Compound	Space group	Case	measured	Theory	Calculated VBM–CBM gap [eV]
ordered Mg0.5Zn0.5O	R3m	ε_biax = +0.75% in the (0001) plane	Mg0.5Zn0.5O (alloy, P63mc): band gap 4.5 eV (film)	r2SCAN+rVV10	2.1
Ga2AlN3	I-4m2	+0.5% biaxial strain in the (001) plane	Ga2AlN3 (alloy, P63mc): band gap 4.09 eV (film, photoluminescence peak)	PBEsol	2.4